At the hybrid DFT (HSE06) level, K4NaBi2 in R-3m shows a calculated electronic band gap of 0.0 eV. According to G0W0 with spin-orbit coupling, CaSnF6 in R-3 has a calculated electronic band gap of 10.7 eV. At the DFT (r2SCAN) level, Heusler Co2FeSi shows a majority-minus-minority spin polarisation of the current of 98 %. According to DFT (r2SCAN), KBa2 in P63/mmc has a net magnetic moment μ of 0.0 μB per atom. According to r2SCAN+rVV10, GeICl in Pnma has a formation energy from the elements of -0.6 eV atom⁻¹. Measurements on NaAsS2 (P21/c) find a volume of 23.00 Å³/atom (diffraction). According to DFT (r2SCAN), NaAsS2 in P21 has an atomic volume of 24 Å³/atom. At the DFT (r2SCAN) level, La4RuS3 in Pm-3m shows a formation energy from the elements of -1.8 eV atom⁻¹. At the r2SCAN+rVV10 level, ordered Sr0.5Ca0.5As in P-62m shows a crystallographic density D_x of 4.07 g/cm^3, an energy relative to the most stable decomposition products of 0 meV/atom and an E_coh of 3.86 eV atom⁻¹. Measurements on PdSeO3 (P21/m) find a volume of 15.14 Å³/atom (193 K, diffraction). According to r2SCAN+rVV10, PdSeO3 in P21/m has an atomic volume of 15 Å³/atom. According to DFT (r2SCAN), Ca2Mg5Si4 in Immm has a crystallographic density D_x of 2.23 g/cm^3, an E_coh of 3.11 eV atom⁻¹ and a D(E_F) of 0.135 per eV per atom. According to hybrid DFT (HSE06), KNbS2 in P63/mmc has a formation energy from the elements of -1.3 eV atom⁻¹. At the DFT (r2SCAN) level, NaIrS2 in R-3m shows an atomic volume of 18 Å³/atom. According to DFT (PBE), TaTc2P in Fm-3m has a crystallographic density D_x of 11.73 g/cm^3, an energy relative to the most stable decomposition products of 288 meV/atom, an E_coh of 6.62 eV atom⁻¹ and a D(E_F) of 0.28 per eV per atom. At the r2SCAN+rVV10 level, ordered RbIn0.5Al0.5F3 in P-1 shows a crystallographic density D_x of 4.23 g/cm^3, an energy relative to the most stable decomposition products of 58 meV/atom and an E_coh of 4.51 eV atom⁻¹. According to DFT (PBEsol), LiIrIn2 in Fm-3m has an intrinsic coherence length ξ_0 of 6927 nm, a λ_ep⟨(ħω)²⟩ of 89 meV², a λ_L (clean limit) of 33 nm and an ω_ln of 10.1 meV. According to DFT (PBEsol), Sc2NS in R-3m has an atomic volume of 14 Å³/atom. According to r2SCAN with the coupling to phonons, Hf3Tc2Zn in P-3m1 has a Sommerfeld constant γ from r2SCAN of 8.00 mJ/(mol K²). According to hybrid DFT (HSE06), NaCuS in P63/mmc has a calculated electronic band gap of 1.6 eV. In experiments on Zn2NCl (Pna21), the band gap is 3.21 eV. According to r2SCAN+rVV10, Zn2NCl in Pna21 has a calculated electronic band gap of 2.5 eV. According to r2SCAN+rVV10, Hf3GeO8 in I-42m has a formation energy from the elements of -3.4 eV atom⁻¹. According to DFT (PBEsol), MgHfOs2 in Fm-3m has a formation energy from the elements of -0.1 eV atom⁻¹. According to r2SCAN+rVV10, for the best-conducting or the mean polarisation, LuTe in P63/mmc has a lowest plasmon energy (best-conducting or mean polarization) of 16.94 eV. At the DFT (r2SCAN) level, Pb2SnIF5 in Cm shows a high-frequency dielectric constant of 4.23, a minimum optical phonon frequency at q = 0 of 34 1/cm, a highest zone-centre vibrational frequency including the LO shift of 393 1/cm and a minimum eigenvalue of the static dielectric tensor of 13.88. According to DFT (r2SCAN), Zn2Mo3O8 in R3m has a crystallographic density D_x of 6.04 g/cm^3, an energy relative to the most stable decomposition products of 45 meV/atom and an E_coh of 5.22 eV atom⁻¹.